Calculated properties

According to PBEsol, trigonal ScTaBe2Ge2 [P-3m1] (pressure: 4 GPa) has a volume per atom of 14 Å^3/atom.

At the r2SCAN level, tetragonal ordered Sn0.5Ge0.5Se2 [I-4] shows a ΔHf of -0.4 eV per atom.

At the PET-OMat-S (machine-learned potential) level, trigonal ordered Cd0.5Hg0.5S0.5Se0.5 [P3m1] shows a polycrystalline shear modulus in the Voigt-Reuss-Hill approximation of 14.88 GPa, a Young's modulus E in the Hill approximation of 40.34 GPa, a C11 of 66.87 GPa, a C12 of 39.23 GPa, a C13 of 32.31 GPa and a C33 of 79.00 GPa.

At the GFN1-xTB (tight binding) level, MoSeS [P-3m1] (+0.8% biaxial strain in the (0001) plane) (remark: doubtful: it relaxed to a cell whose proportions differ from the given one's by over 8%) shows an electron effective mass m* of 0.79 m_0.

According to PBE, monoclinic Ta2N2PI [Pc] has a ΔHf of -0.5 eV per atom.

According to r2SCAN, monoclinic V2TiRbO7 [P2/c] has a maximum local spin moment of 0.530 μB.

According to PBEsol, Ge2BiSb3Te8 [Pm] (-1.6% biaxial strain in the (001) plane) has a calculated lowest direct band-gap energy E_dir of 0.242 eV.

According to PBEsol, B2 caesium chloride (pressure: 0.5 GPa) has an a of 4.037 Å, a calculated density of 4.249 g/cc, an average nearest-neighbor distance of 3.496 Å, a min. Cl–1NN distance of 3.496 Å, a longest Cl–neighbour distance in the first coordination sphere of 3.496 Å and a (V − V0)/V0 of -2.500 %. Experiment gives CsCl (CsCl type, Pm-3m) at ambient pressure a = 4.118 Å and a density of 3.988 g/cm³.

At the optB88-vdW level, PtAgCuAl [Pmmm] (+0.5% uniaxial strain along [010]) shows a volume per atom of 15 Å^3/atom.

According to PET-MAD-S 1.6 (machine-learned potential), SrAlS2F [P4/mmm] has a C44 of 61.74 GPa.

According to PBEsol, orthorhombic Al4AgNiCo2 [Pmmm] (-1.5% [100] uniaxial strain, lateral dimensions fixed) has a total magnetic moment per atom of 0.1 μB/atom.

According to r2SCAN, rhombohedral RuMn3Ge4 [R3] (pressure: 4 GPa) has a D(E) averaged from about 0.2 eV below to about 0.2 eV above EF of 0.380 states/eV per atom, a spin polarization near the Fermi level of -16.23 % and a maximum local spin moment of 2.926 μB.

According to PBE+D3(BJ), Zn2Cl3Br [P3m1] has a volume per atom of 22 Å^3/atom.

According to MACE-MPA-0 (machine-learned potential), tetragonal ZrSrO2Se [P4/mmm] has a ΔHf of -2.6 eV per atom.

According to PBEsol, ZnO [P42/mnm] (-0.75% uniaxial strain along [100]) has a volume per atom of 12 Å^3/atom. Experimentally, unstrained ZnO (P63mc) has a volume of 11.90 Å³/atom (293 K, diffraction).

According to PET-OMat-S (machine-learned potential), tetragonal AgPdMg2 [P4/mmm] (biaxially strained by +2.4% in the (110) plane) (remark: without LO-TO splitting) has a highest-frequency Γ mode without LO–TO splitting of 253 cm-1.

According to GFN1-xTB (tight binding), hexagonal NbWS2Se2 [P-6m2] has a C33 of 88.28 GPa, a C44 of 7.78 GPa and a ν_VRH of 0.383.

At the PET-MAD-S 1.6 (machine-learned potential) level, trigonal YLa3O6 [P3m1] (biaxially strained by +0.5% in the (0001) plane) shows a strain energy per atom of 0.587 meV atom⁻¹ and an average in-plane stress (tensile positive) of 1.209 GPa.

According to PBE, Al4PAs3 [Cm] has a ΔHf of -0.5 eV per atom.

At the rev-vdW-DF2 level, tetragonal Pd2BaP2 [P4/mmm] shows a volume per atom of 21 Å^3/atom.

According to PET-OMat-S (machine-learned potential), ScInAlN3 [P3m1] has a volume per atom of 11 Å^3/atom.

According to r2SCAN, Nb3WO8 [Cmmm] (+1.5% biaxial strain in the (100) plane) has a longest O–neighbour distance in the first coordination sphere of 2.118 Å and an out-of-plane strain normal to (100) of -0.531 %.

At the PET-OMat-S (machine-learned potential) level, rhombohedral ordered InCl0.5Br0.5 [R-3m] shows a minimum optical phonon frequency ω_min at the Γ point (imaginary modes negative) of 30.51 cm-1.

According to LDA, cubic AgAuMg2 [Fm-3m] (biaxially strained by -3% in the (111) plane) has an a of 6.357 Å, a calculated density of 9.154 g/cc, an average nearest-neighbor distance of 2.720 Å, a min. Mg–1NN distance of 2.720 Å, a longest Mg–neighbour distance in the first coordination sphere of 2.849 Å and an out-of-plane strain normal to (111) of 2.115 %.